Computed values

HSE06@PBE gives hexagonal KNbSe2 (space group #194) ((0001) plane strained biaxially by -2%) a calculated direct band gap of 1.696 eV. PBEsol gives Ni2In-type Mg2Sn a ρ_calc of 4.131 g/cc, an average nearest-neighbor distance of 2.960 Å, a unit-cell edge length a of 5.006 Å, a length of lattice vector c of 6.197 Å and a first-shell ⟨d⟩ at the Mg site of 3.204 Å. In the lab, Mg2Sn (antifluorite, Fm-3m) shows a density of 3.6 g/cm³. PBEsol gives Co3NiSi4 (space group R3) a ρ_calc of 6.771 g/cc, an average nearest-neighbor distance of 2.306 Å, a unit-cell edge length a of 6.215 Å, a length of lattice vector c of 7.649 Å and a mean bond length between the Ni site and its 13 nearest neighbours of 2.520 Å. PBE gives hexagonal ordered Hg0.5Mg0.5Te (space group #186) a V/N of 35.6 Å³ per atom. PBEsol+D3(BJ) gives orthorhombic AlB3N4 (space group #44) (remark: doubtful) a harmonic mean of the directional hole effective masses of 1.111 mₑ. r²SCAN+D3(BJ) predicts that hexagonal BiBr3 (space group #182) ((0001) plane strained biaxially by -4.5%) has a V/N of 32.2 Å³ per atom. In experiments on unstrained BiBr3 (C2/m), the volume is 36.37 Å³/atom (diffraction). PET-OMat-S (machine-learned potential) predicts that orthorhombic Rb2S3 (space group #36) ((100) plane strained biaxially by +0.5%) has a V/N of 32.3 Å³ per atom. As measured, unstrained Rb2S3 (Cmc21) has a volume of 30.28 Å³/atom (diffraction). PET-OMat-S (machine-learned potential) gives corundum-type O3V2 (space group #167) (under uniaxial strain of -2% in the [1-100] direction) a strain energy Es of 2.341 meV per atom and a tension-positive uniaxial stress of -3.556 GPa. rVV10 predicts that NbMo (space group Cmmm) has a V/N of 17.3 Å³ per atom. PBE gives AgAsO3 (space group C2/c) (+3.6% shear strain between [100] and [010]) a calculated band gap of 0.78 eV. LDA predicts that hexagonal ReS4Ti (space group #187) (at 2 gigapascals) has a net magnetic moment μ of 0.00 Bohr magnetons per atom. optB88-vdW predicts that orthorhombic CuF2 (space group #61) (under uniaxial strain of +1% in the [100] direction) has a maximum local spin moment of 0.612 μ_B. As measured, CuF2 (P21/c) has an ordered moment of 0.75 μB (for Cu, at 1.9 K, by neutron diffraction, on a powder). PBE gives monoclinic InO9P3 (space group #9) ((001) plane strained biaxially by -0.8%) an average electron effective mass of 0.62 mₑ. RPBE gives TaRuIrCo (space group Pmmm) a V/N of 14.3 Å³ per atom. PBEsol gives cubic HfMg4N4 (space group #215) (remark: doubtful: it includes the strain energy of another functional's geometry) a ΔEf of -0.83 eV per atom. PET-OMat-S (machine-learned potential) predicts that rutile SnO2 (space group P42/mnm) (at 5 GPa) has a minimum optical phonon frequency ω_min at the Γ point (imaginary modes negative) of 12.37 1/cm. HSE06@PBE gives rhombohedral ordered Cd0.5Zn0.5Te (space group #160) ((0001) plane strained biaxially by -1.5%) a calculated band gap of 1.71 eV. PBEsol gives Cs2K2NCl (space group Pm) (remark: doubtful: the cells may differ in a second way, such as a distortion that only some of them made, so their differences needn't come from the stated change) a V/N of 38.5 Å³ per atom. GW (G₀W₀@PBE) gives YAlO3 (space group R-3) a calculated direct band gap of 6.893 eV. r2SCAN predicts that monoclinic CrFe2O4 (space group #15) (cell parameters taken from Mn2CrO4) has an average nearest-neighbor distance of 1.977 Å and a mean bond length between the Fe site and its 4 nearest neighbours of 2.006 Å. r2SCAN gives monoclinic C2CrMoSe2 (space group #10) (remark: doubtful: it includes the strain energy of another functional's geometry) a ΔEf of 0.61 eV per atom. MACE-MPA-0 (machine-learned potential) predicts that monoclinic Cr2CuS2Te2 (space group #8) ((100) plane strained biaxially by -0.75%) has a V/N of 20.8 Å³ per atom. PBE predicts that cubic Mn2Se4Zn (space group #227) (under uniaxial strain of +0.5% in the [001] direction) has a DOS near EF (about ±0.4 eV) of 0.523 states/eV per atom, a spin polarisation in the vicinity of the Fermi level of 28.30 % and a maximum local spin moment of 3.619 μ_B. PBE gives monoclinic GaSeTeTl (space group #5) (strained +3.38% in shear between [100] and [010]) an average nearest-neighbor distance of 2.733 Å, a minimum first-shell distance around Se of 2.478 Å and a largest Se–ligand distance in the first coordination shell of 2.905 Å.